First-principles data

- BrNdPd (P-3m1): HSE (remark: 4f levels left out) calculated least direct gap 1.09 eV
- NaInSe2 (I-42d): HSE calculated least direct gap 2.34 eV
- NaNbS6 (Cc): HSE calculated least direct gap 2.58 eV
- SSb₂Te₂ (R-3m): HSE calculated least direct gap 0.46 eV
- AgCu₂PS₄ (Pmn2₁): HSE calculated least direct gap 2.66 eV, calculated band gap with spin-orbit coupling 2.48 eV, density 4.33 g/cm³, energy above competing phases -3 meV/atom
- IrSbSe₄ (P-1): HSE calculated least direct gap 1.26 eV
- BiSb₃Te₆ (R3m): rev-vdW-DF2 calculated least direct gap 0.05 eV [observed: BiSb3Te6 (alloy, R-3m): band gap 0.17 eV (FTIR absorption edge)]
- beta-As₂Te₃ (R-3m): HSE06+D3 calculated least direct gap 0.28 eV, density 6.82 g/cm³, energy above competing phases 10 meV/atom [observed: As2Te3 (monoclinic, C2/m): band gap 1.0 eV (0 K), density 6 g/cm³ (single crystal, 293 K)]
- BiClO₃Se (P2₁2₁2₁): HSE calculated least direct gap 4.76 eV
- Ag₂BaGeS₄ (I-42m): HSE calculated least direct gap 2.09 eV
- La₂O₁₀Ti₃Zn (I-4m2): HSE calculated least direct gap 3.89 eV, density 5.47 g/cm³, energy above competing phases 45 meV/atom
- BNiSe₃ (C2/m): HSE calculated least direct gap 0.60 eV, calculated band gap with spin-orbit coupling 0.26 eV
- Cu₂GeSTe₃Zn (Cm): r²SCANh calculated least direct gap 0.68 eV, density 5.71 g/cm³
- ordered MgSe₀.₅S₀.₅ (R-3m): HSE calculated least direct gap 3.71 eV
- tetragonal HfO₂: HSE calculated least direct gap 6.45 eV, calculated band gap with spin-orbit coupling 6.37 eV [observed: HfO2 (monoclinic, P21/c): band gap 5.7 eV; HfO2 (phase not stated): smallest direct gap 5.9 eV]
- Mg₄Mo₂O₉ (C2/c): HSE calculated least direct gap 1.92 eV, calculated band gap with spin-orbit coupling 1.84 eV, density 4.53 g/cm³
- CIn₂S (I-42d): HSE calculated least direct gap 1.45 eV
- Ag₂HgSe₂SiTe₂ (C2): HSE calculated least direct gap 1.24 eV, calculated band gap with spin-orbit coupling 1.08 eV, density 6.15 g/cm³, energy above competing phases 52 meV/atom
- Ba2SrSeO6 (Fm-3m): HSE calculated least direct gap 4.57 eV
- Li5AsSe4Br2 (Amm2): HSE calculated least direct gap 2.24 eV
- Cu2MgSiS4 (I-42m): HSE calculated least direct gap 2.98 eV [observed: Cu2MgSiS4 (orthorhombic, Pmn21): band gap 3.2 eV]
- spinel Ga₂O₄Zn (Fd-3m): r²SCANh calculated least direct gap 4.41 eV, density 6.24 g/cm³, energy above competing phases -55 meV/atom [observed: density 6.17 g/cm³ (spinel, single crystal)]
- CsNaO₃Ti (Cmcm): HSE calculated least direct gap 5.23 eV
- BiSbTe₃ (P2/m): HSE calculated least direct gap 0.63 eV
- K₄O₅Ru (C2): r²SCAN calculated least direct gap 1.36 eV
- YSc3O6 (Ia-3): HSE calculated least direct gap 5.48 eV, calculated band gap with spin-orbit coupling 5.42 eV
- FeNaNdO₆W (P2₁): r²SCAN+U (remark: 4f levels left out) calculated least direct gap 2.06 eV
- ordered In₀.₅Al₀.₅O (Ima2): HSE calculated least direct gap 2.05 eV
- Er₃S₆Sc (P2₁/m): HSE (remark: 4f levels left out) calculated least direct gap 1.77 eV
- In₂Se₄Sn (Cccm): rev-vdW-DF2 calculated least direct gap 1.16 eV
- Al₂Cu₂Se₃Te (C2): HSE calculated least direct gap 2.12 eV, density 4.86 g/cm³, energy above competing phases 15 meV/atom
- ZnGa4As4S (R3m): HSE calculated least direct gap 1.50 eV